First-principles data

F6KNaSe [R3] was studied in r²SCAN, where its calculated density equals 2.89 g cm⁻³ and its cohesive energy per atom equals 3.41 eV/atom. Within r²SCAN, BaGe2Ru2 [I4/mmm] (without spin polarization) is found to have a calculated density of 7.56 g cm⁻³, a cohesive energy per atom of 4.99 eV/atom and a DOS at the Fermi level of 0.37 per eV per atom. Measurements on LaHfO2N (Pnma) find a band gap of 3.35 eV. lanthanum hafnium oxynitride (LaHfO2N) [Ima2] was studied in HSE, where its theoretical smallest valence-to-conduction band separation at the same k-point equals 3.58 eV. TaNbS2Cl6 [Cc] was studied in r2SCAN+rVV10, where its magnetic moment equals 0.00 μB/atom. iodine(V) oxide (I2O5) [P2_1] was studied in r2SCAN+D4, where its V/N equals 16.4 Å3/atom. Ca2Ni2O5 [Pbam] was studied in r2SCAN+U, where its V/N equals 11.1 Å3/atom. Within r²SCAN, Ba2O6ReTi [Fm-3m] is found to have a calculated density of 7.74 g cm⁻³ and a cohesive energy per atom of 6.21 eV/atom. Within r²SCAN, Be2N2Zn [P4_2/nmc] is found to have a theoretical bandgap energy of 3.30 eV.